compound & space group & system & method & remark & theoretical band-gap energy [eV] & experiment \\
\hline
monoclinic ordered SnS$_{0.5}$Se$_{0.5}$Te & C2 & C2 ordered phase, 100% dissimilar pairs & TASK & - & 0.95 & - \\
triclinic C$_{28}$H$_{18}$N$_{6}$ & P-1 & - & ωB97X & - & 4.69 & - \\
Lu2C3N6 & C2/m & on the lattice of Y2C3N6 & AM05 & - & 2.42 & - \\
orthorhombic Ba$_{3}$HfTi$_{2}$O$_{9}$ & Amm2 & (010) plane strained biaxially by -2.25% & PBEsol & - & 2.45 & - \\
orthorhombic SrZrSe$_{3}$ & Pnma & under uniaxial strain of +1% in the [001] direction & HSE06 & - & 0.90 & - \\
rhombohedral Ca$_{2}$InSbO$_{6}$ & R3 & - & PBEsol+D3(BJ) & - & 2.15 & Ca2InSbO6 (P21/c): band gap = 4.5 eV (powder, diffuse reflectance) \\
tetragonal ThRhAs & P-42m & - & HSE06 & - & 0.00 & - \\
monoclinic As$_{4}$Se$_{5}$ & P2$_{1}$/m & using the As$_{4}$S$_{5}$ cell parameters & evGW@r2SCAN & - & 2.07 & - \\
orthorhombic Ba$_{4}$AgYO$_{6}$ & Cmcm & at p = 20 GPa & HSE06 & - & 2.42 & - \\
trigonal GeHfS$_{2}$Te$_{2}$ & P-3m1 & - & r²SCAN & - & 0.00 & - \\
ScNbF8 & Amm2 & - & HSE06+D3 & - & 6.32 & - \\
orthorhombic ordered Mg$_{0.2}$Cd$_{0.4}$Hg$_{0.4}$Te & Imm2 & - & HSE06 & - & 1.06 & - \\
rhombohedral Mg$_{2}$NiPdO$_{6}$ & R3 & - & ωB97X & - & 7.86 & - \\
cubic WIrCoCu & F-43m & at p = 2 GPa & HSE06 & - & 0.00 & - \\
trigonal NaLi$_{2}$AcP$_{2}$ & P-3m1 & under uniaxial strain of +0.8% in the [0001] direction & HSE06 & - & 1.47 & - \\
tetragonal Ti$_{2}$TaFe & P4/mmm & - & HSE06 & - & 0.00 & - \\
orthorhombic Nb$_{3}$CAs & Cmcm & - & N12 & - & 0.00 & - \\
tetragonal Co$_{5}$Pd & P4/mmm & (110) plane strained biaxially by -1.5% & PBEsol & - & 0.00 & - \\
alpha-CF4 & C2/c & at 0.5 GPa & DSH & - & 17.55 & - \\
triclinic Nb$_{3}$VAu$_{2}$ & P1 & - & PBEsol & - & 0.00 & - \\
rhombohedral In$_{6}$GaP$_{2}$Sb$_{5}$ & R3m & at p = 1.5 GPa & PBEsol & - & 0.00 & - \\
tetragonal CrPd$_{3}$ & I4/mmm & at p = 5 GPa & r²SCAN & - & 0.00 & - \\
hexagonal Mo$_{3}$InO$_{9}$ & P6mm & under uniaxial strain of +2.4% in the [0001] direction & HSE06 & - & 0.00 & - \\
hexagonal ordered Mg$_{0.5}$Cd$_{0.5}$Cl & P6$_{3}$/mmc & - & HISS & doubtful: the gap is so narrow that the bands may be crossed or inverted & 0.03 & - \\
PbS & P63mc & +1% biaxial strain in the (0001) plane & HSE06 & - & 0.73 & unstrained PbS (Fm-3m): band gap = 0.41 eV (powder, diffuse reflectance) \\
monoclinic K$_{4}$NiO$_{4}$ & C2/m & ferromagnetic (001) planes stacked antiferromagnetically & HSE06 & - & 1.51 & - \\
trigonal Fe$_{2}$Ga$_{3}$ & P-3m1 & - & PBEsol & - & 0.00 & - \\
monoclinic Cd$_{3}$Sn$_{2}$Se$_{2}$Te$_{3}$ & C2/m & (001) plane strained biaxially by -1.5% & HSE06 & - & 0.00 & - \\
InGaAsSb & P4/mmm & at 0.5 GPa & HSE06 & - & 0.00 & - \\
Ta2Se8ICl & P1 & - & HSE06+D3(BJ) & doubtful: the cells may differ in a second way, such as a distortion that only some of them made, so their differences needn't come from the stated change & 0.41 & - \\
4Hb-TaS$_{2}$ & - & under uniaxial strain of +3% in the [1-100] direction & HSE06+D3(BJ) & - & 0.00 & - \\
triclinic C$_{11}$H$_{24}$Cl$_{6}$Al$_{2}$Te$_{2}$ & P-1 & - & LC-ωPBE & - & 10.51 & - \\